crystal; space group; system; theory; remark; volume [Å3/atom]; experiment
SrTlO6I; P312; -2% uniaxial strain along [1-100]; HSE06; -; 15.2; -
CdHgZn2Te4; Cm; +1% biaxial strain in the (001) plane; PBEsol; -; 31.4; -
Cs2NpI6; No. 225; -; PBEsol; -; 44.8; -
Cr3Mn; No. 63; -; PET-OMat-S (machine-learned potential); -; 11.4; -
Ca3N2; No. 164; -; SOGGA; -; 16.8; -
CsCuAs; C2/m; -1.5% biaxial strain in the (100) plane; PBEsol; -; 29.4; -
Ir2CoPdSi2; No. 156; -1% biaxial strain in the (0001) plane; HSEsol; doubtful; 12.9; -
Ru4Pd5; No. 139; -; SevenNet-l3i5 (machine-learned potential); -; 14.8; -
C20H8Cl2Mn2O8S2; No. 2; -; LDA; -; 12.0; volume = 13.38 Å³/atom (133 K, diffraction)
LaScH2I4; C2/m; -; rVV10; -; 27.2; -
CoNi5; No. 123; +1.5% biaxial strain in the (001) plane; PBEsol; -; 10.5; -
CaIrO3; No. 182; +1% biaxial strain in the (0001) plane; PBEsol; -; 13.6; unstrained CaIrO3 (Cmcm): volume = 11.30 Å³/atom (100 K, diffraction)
AlB2-type MoB2; -; +1% uniaxial strain along [1-100]; HSE06; -; 8.6; unstrained MoB2 (P6/mmm): volume = 8.36 Å³/atom (diffraction)
Ga2B3NP4; No. 160; -; PBEsol; -; 13.5; -
Nb2VPt; No. 131; spins ferromagnetic; OFR2; doubtful; 16.0; -
K2Ag2TiS4; No. 21; C222 order with 100% unlike pairs; PBEsol; -; 24.2; -
Ir5Co7; No. 156; -; PBEsol; not the ground state; 12.2; -
Ba3Mg2Cu2Bi4; No. 164; -; HSE06; -; 32.3; -
WRu4NiAl2; No. 166; +2.4% biaxial strain in the (10-10) plane; HSE06; -; 13.7; -
Pd5Ni4; No. 71; +2% uniaxial strain along [100]; MEAM (force field); -; 13.4; -
Cd3Zn5S4Se4; No. 156; -; Stillinger-Weber (force field); -; 23.0; -
Y3PdNiCuSi3; No. 174; -2.4% biaxial strain in the (0001) plane; HISS; -; 17.1; -
Ti2Ru2Co2ZnAl; No. 115; -; r²SCAN; -; 13.0; -
Sr2HFBr2; No. 115; -; r²SCAN; -; 21.9; -